Simulation summary

* Cd2BeTe3 (space group Cmc21): r²SCAN+rVV10 magnetization M 0.00 μB per atom
* (310) ZnMnFe4O8 surface (space group F-43m, cubic): r²SCAN surface energy 1.32 J m-2
* Ti3W2O12 (space group Pbcn), interstitial K: r²SCAN, against HSE06's band edges (remark: with a trapped carrier that spread in a larger cell) donor ionization energy ΔED from the conduction band edge 0.31 eV, depth of the deepest CTL from the closest band edge 0.31 eV
* InSnCl3 (space group R-3, rhombohedral): vdW-DF-cx calculated direct gap Eg^dir 2.73 eV
* Tl3SiTe3 (space group P-1): the study of doping limits (r²SCAN+rVV10, against HSE06's band edges) p-type pinning energy relative to the VBM -0.31 eV
* YSc15Ge16O56 (space group R-3m): r²SCAN E_f -2.78 eV/atom
* IrTe2 (space group P-3m1): r²SCAN+rVV10 E_f -0.30 eV/atom
* HfZrIr (space group Fmmm), (311) surface: r²SCAN adsorption energy of intact H2O (r²SCAN) -1.07 eV
* Mg3ZnO4 (space group Cm): r²SCAN r2SCAN electronic dielectric constant 3.09
* CsCl-type LiAg (space group Pm-3m), (100) surface, sites: 2: the study of adsorption in the RPA (on RPBE's orbitals and structures) RPA site-preference energy of CO (top minus best other site) -0.01 eV
* Ti2NbSn (space group Cmcm): r²SCAN E_f -0.36 eV/atom
* Dy5SnSe4 (space group I4/m, tetragonal): r²SCAN+rVV10 shear modulus of elasticity 45 GPa, elastic modulus (E) 114 GPa
* (331) fcc In surface: r²SCAN+rVV10 surface energy 0.54 J m-2; vs expt.: In (I4/mmm): mean surface energy = 0.674 J/m² (high temperature, near melting point)
* (211) Cd3ZnS4 surface (space group P-43m, cubic): r²SCAN surface energy 0.67 J m-2
* CaTi5O11 (space group Pnma, orthorhombic): r²SCAN+U calculated bandgap energy 3.11 eV
* Zn8Te7S (space group F-43m, cubic): HSE calculated bandgap energy 1.66 eV
* CuAlOS (space group P4/nmm, tetragonal): HSE calculated direct gap Eg^dir 1.69 eV
* Ba3Bi2O (space group Pbam, orthorhombic): HSE calculated bandgap energy 0.62 eV
* Hf3AsN (space group Cmcm, orthorhombic): r²SCAN elongation of the equilibrium morphology 1.32, flatness of the Wulff construction 1.03, relative area of the most exposed facet family in the Wulff construction 53 %, ⟨γ⟩_Wulff 1.68 J m-2, 5 nm particle formation energy -1.108 eV/atom, equilibrium crystal shape (ECS) sphericity Ψ 0.90
* LiOs2O6 (space group P321, trigonal): r²SCAN density ρ 9.05 g/cm³, energy relative to the most stable decomposition products -33 meV per atom, atomisation energy per atom 5.22 eV/atom, electronic DOS g(EF) 0.37 per eV per atom
* (110) weberite-type Ag2Te2O7 surface: r²SCAN surface energy 0.81 J m-2
* Na2Cr2O7 (space group P-1, triclinic): r²SCAN shear modulus of elasticity 11 GPa, elastic modulus (E) 29 GPa
* Ag2SiP2 (space group I-42d, tetragonal): r²SCAN calculated direct gap Eg^dir 0.39 eV
* SrCd15Zn8Se16S8 (space group P1, triclinic): HSEsol cell volume per atom 25.1 Å3/atom
* Zr7TiO16 (space group P1): r²SCAN magnetization M 0.00 μB per atom
* BiScSe3 (space group P2_1/m, monoclinic): HSE calculated bandgap energy 1.53 eV
* ScSeBr (space group Pmmn, orthorhombic): rev-vdW-DF2 density ρ 4.24 g/cm³, energy relative to the most stable decomposition products 4 meV per atom
* Pb6GeO8 (space group F-43m, cubic): G0W0 from r²SCAN one-shot GW band gap 3.69 eV
* Ca3Pd4Ge4 (space group Immm, orthorhombic): r²SCAN shear modulus of elasticity 31 GPa, elastic modulus (E) 82 GPa
* CuMgInTe3 (space group I-42d): HSE cell volume per atom 31.6 Å3/atom
* Bi8HgGe7Se20 (space group P3m1): DFT-LDA bulk modulus B0 49 GPa
* chalcopyrite CdSiAs2: HSE calculated bandgap energy 1.51 eV; vs expt.: band gap = 1.6 eV